{"compound": "BaB2S4", "space_group": "Cc, #9", "system": "-1.2% biaxial strain in the (100) plane", "method": "RPBE", "electron effective mass m* [m_0]": 1.23}
{"compound": "MnPt6Si", "space_group": "P4/mmm", "method": "MACE-MPA-0 (machine-learned potential)", "remark": "not the ground state", "mean atomic volume [A^3/atom]": 15.0}
{"compound": "In2AlAs3", "space_group": "P3m1, #156", "method": "revPBE+D3(BJ)", "elastic constant C33 [GPa]": 119.0, "elastic constant C44 [GPa]": 25.78, "Poisson's ratio from the Hill-averaged bulk and shear moduli": 0.294, "empirical-model Hv [GPa]": 4.512, "longitudinal sound speed in the polycrystalline material [km s⁻¹]": 4.474, "polycrystalline transverse sound velocity [km s⁻¹]": 2.418}
{"compound": "Cu3TaSe2S2", "space_group": "Cmm2, #35", "method": "DFT-PBEsol", "mean atomic volume [A^3/atom]": 21.0}
{"compound": "InAlO3", "space_group": "Imma", "system": "-1% biaxial strain in the (010) plane", "method": "optB88-vdW", "calculated VBM–CBM gap [eV]": 1.80}
{"compound": "molybdenum trioxide-II", "method": "rev-vdW-DF2", "E − E(Pnma) [meV/atom]": 0.07}
{"compound": "Cd2STe", "space_group": "P63mc", "method": "AM05", "remark": "doubtful: the gap is so narrow that the bands may be crossed or inverted", "calculated lowest direct bandgap [eV]": 0.094}
{"compound": "Sc2GeSiO7", "space_group": "Cm, #8", "method": "DFT-PBE", "formation energy per atom [eV per atom]": -2.85}
{"compound": "ordered Ta0.25Nb0.75O2", "space_group": "Cmmm, #65", "system": "+2% biaxial strain in the (001) plane, other dimensions held", "method": "DFT-PBEsol", "mean distance to the closest neighbouring atom [angstrom]": 2.050, "distance from oxygen to the closest atom in its first coordination shell [angstrom]": 2.040, "d_max from O to its first coordination shell [angstrom]": 2.104}
{"compound": "RbTl2Bi", "space_group": "Fm-3m, #225", "system": "-0.8% biaxial strain in the (001) plane", "method": "DFT (LDA)", "mean atomic volume [A^3/atom]": 31.6}
{"compound": "rutile TiO2", "space_group": "P42/mnm", "system": "+1.5% biaxial strain in the (100) plane", "method": "DFT (r2SCAN)", "remark": "without LO-TO splitting", "highest optical phonon frequency at Γ [cm^-1]": 799, "expt.": "unstrained TiO2 (rutile, P42/mnm): highest zone-centre phonon 826 cm⁻¹ (Raman)"}
{"compound": "Ni3Ag2Cu", "space_group": "P3m1", "method": "EAM (force field)", "mean atomic volume [A^3/atom]": 13.6}
{"compound": "SnSi3C2Ge2", "space_group": "Cmm2", "method": "PET-OMat-S (machine-learned potential)", "polycrystalline shear modulus in the Voigt-Reuss-Hill approximation [GPa]": 41.05, "Young's modulus E in the Hill approximation [GPa]": 107.3, "Poisson's ratio from the Hill-averaged bulk and shear moduli": 0.307, "longitudinal sound speed in the polycrystalline material [km s⁻¹]": 5.652, "polycrystalline transverse sound velocity [km s⁻¹]": 2.981, "Debye temperature from elastic constants [K]": 388.0}
{"compound": "ordered BaZr0.5Ti0.5O3", "space_group": "Fm-3m, #225", "method": "LAK", "calculated VBM–CBM gap [eV]": 2.99, "expt.": "BaZr0.5Ti0.5O3 (alloy, Pm-3m): band gap 3.3 eV (diffuse reflectance)"}
{"compound": "rock-salt PbTe", "space_group": "Fm-3m", "method": "DFT-PBEsol", "polycrystalline shear modulus in the Voigt-Reuss-Hill approximation [GPa]": 27.35, "Young's modulus E in the Hill approximation [GPa]": 68.21, "elastic constant C11 [GPa]": 126.0, "elastic constant C12 [GPa]": 4.50, "elastic constant C44 [GPa]": 14.96, "expt.": "shear modulus 22.6 GPa, Young's modulus 56 GPa (cubic, polycrystal, 293 K, isotropic average from single-crystal data), C11 107.95 GPa (altaite, 298 K), C12 4.38 GPa (10 K, measured by Houston et al.), C44 13.2 GPa (single crystal)"}
{"compound": "HfP2S6", "space_group": "Fdd2, #43", "method": "hybrid DFT (HSE06)", "calculated VBM–CBM gap [eV]": 3.35}
{"compound": "ZrPtS2Se2", "system": "atomically thin sheet, +1.6% biaxial strain in its plane", "method": "DFT-PBE", "remark": "doubtful", "ionization potential [eV]": 5.98}
{"compound": "tungsten trioxide", "space_group": "Cmcm, #63", "system": "-1% uniaxial strain along [100]", "method": "DFT-PBE", "electron effective mass m* [m_0]": 0.39, "expt.": "unstrained WO3 (P21/c): electron mass 0.9 m_e (298 K, approximate value)"}
{"compound": "diniobium carbide", "space_group": "P-3m1, #164", "method": "RPBE", "N(E) within ~0.2 eV of EF [states/eV per atom]": 0.462, "avg. Fermi velocity vF [10⁵ m/s]": 3.023}
{"compound": "GeSi7", "space_group": "P-43m", "system": "-2% uniaxial strain along [111]", "method": "DFT (LDA)", "remark": "doubtful: the gap is so narrow that the bands may be crossed or inverted", "calculated VBM–CBM gap [eV]": 0.13}
{"compound": "RuCo2", "space_group": "P-3m1, #164", "method": "DFT (LDA)", "net magnetic moment μ [μ_B/atom]": 0.85}
{"compound": "CoPtNiAl3", "space_group": "Amm2, #38", "method": "DFT (r2SCAN)", "mean atomic volume [A^3/atom]": 12.7}
{"compound": "Si3C2", "space_group": "Imm2, #44", "system": "at 15 GPa", "method": "DFT-PBE", "d_max from Si to its first coordination shell [angstrom]": 2.781, "relative volume variation [%]": -10.38}
{"compound": "ordered Sc0.5In0.5N", "space_group": "P-3m1, #164", "system": "+2.4% uniaxial strain along [0001]", "method": "DFT-PBE", "lowest optical phonon frequency at Γ (imaginary shown as negative) [cm^-1]": 66.75}
{"compound": "cubic perovskite PbSnO3", "space_group": "Pm-3m", "method": "DFT (LDA)", "mean atomic volume [A^3/atom]": 13.2, "expt.": "PbSnO3 (Fd-3m): volume 15.39 Å³/atom (diffraction)"}
{"compound": "La2PbTiO6", "space_group": "P4/mmm, #123", "method": "TPSS", "remark": "doubtful", "N(E) within ~0.2 eV of EF [states/eV per atom]": 0.454}
{"compound": "Sn6GePb9", "space_group": "R3m, #160", "method": "DFT-PBE", "ρ_calc [g/cm3]": 6.882, "mean distance to the closest neighbouring atom [angstrom]": 2.918, "a [angstrom]": 4.823, "c lattice constant [angstrom]": 95.22, "average nearest-neighbor distance at the 4-coordinate Pb site [angstrom]": 2.992}
{"compound": "NiAs-type chromium monotelluride", "system": "+1% uniaxial strain along [11-20]", "method": "hybrid DFT (HSE06)", "net magnetic moment μ [μ_B/atom]": 2.00, "expt.": "unstrained CrTe (NiAs type, P63/mmc): saturation moment per atom 1.15 μB"}
{"compound": "SrPbPI", "system": "atomically thin sheet", "method": "PBE+D3", "remark": "doubtful", "ionization potential [eV]": 6.04}
{"compound": "InSbSeTe2", "space_group": "R3m, #160", "method": "r²SCAN+rVV10", "remark": "doubtful: it includes the strain energy of another functional's geometry", "formation energy per atom [eV per atom]": -0.32}
{"compound": "SrAl2TiO6", "space_group": "R32, #155", "system": "at 3 GPa", "method": "vdW-DF", "calculated lowest direct bandgap [eV]": 1.850}
{"compound": "spinel cadmium gallate", "space_group": "Fd-3m, #227", "method": "DFT (r2SCAN)", "formation energy per atom [eV per atom]": -1.88, "expt.": "formation enthalpy -1356 kJ/mol (298 K, Kubaschewski's thermochemical tables)"}